formula & space group & functional & highest vibration at Γ, without the longitudinal shift [cm⁻¹] & frequency of the strongest infrared line [cm⁻¹] & share of the strongest infrared line in the strength of all [%] & strength of the strongest infrared line [km/mol per formula unit] & strength per volume of all the infrared lines [km/mol per Å³] & expt. \\
\hline
AgAlO₂ & Pna2₁, no. 33 & DFT (r2SCAN) & 870 & 847 & 16 & 360 & 44.89 & AgAlO2 (3-layer polytype, R-3m): highest zone-centre phonon 711 cm⁻¹ (powder, Raman) \\